Bi2O2Se (I4/mmm)
functional: PBE
B0: 75 GPa

BaSi6N8 (Imm2), -0.5% biaxial strain in the (100) plane
functional: MACE-MPA-0 (machine-learned potential)
volume per atom: 12 Å^3/atom

Ba2RuPbO6 (P4/mmm)
functional: PBEsol
formation energy from the elements: -1.8 eV/atom

CoNiTi2O6 (R3)
functional: PBE+U
largest on-site spin moment: 2.710 μ_B

ordered InTe0.5Se0.25S0.25 (P3m1)
functional: r²SCAN+D3(BJ)
remark: doubtful: the gap is so narrow that the bands may be inverted
mh* (harmonic average over directions): 0.111 m₀

ordered CuGa0.5In0.5Se2 (I-4), (001) in-plane biaxial strain of -2.4%
functional: PBEsol
out-of-plane strain ε⊥ for the (001) orientation: 3.019 %

YSc4N5 (Immm)
functional: PET-MAD-S 1.6 (machine-learned potential)
formation energy from the elements: -2.1 eV/atom

NbMo3 (Cmmm), under uniaxial strain of +2% in the [010] direction, other dimensions fixed
functional: LDA
DOS within ~0.2 eV of EF: 0.523 states/eV per atom
mean magnitude of the group velocity on the Fermi surface: 6.986 10⁵ m/s

GaBN2 (P-4m2)
functional: GW (G0W0@LDA)
calculated lowest direct bandgap: 4.933 eV

PbSi3C2Ge2 (P3m1)
functional: r2SCAN
DOS within ~0.2 eV of EF: 0.100 states/eV per atom

zinc-blende ZnSe (F-43m), -0.75% biaxial strain in the (110) plane
functional: PBE
volume per atom: 23 Å^3/atom
measured: unstrained ZnSe (F-43m): volume 22.55 Å³/atom (diffraction)

TaVO5 (Cmcm)
functional: LDA
calculated energy gap: 1.0 eV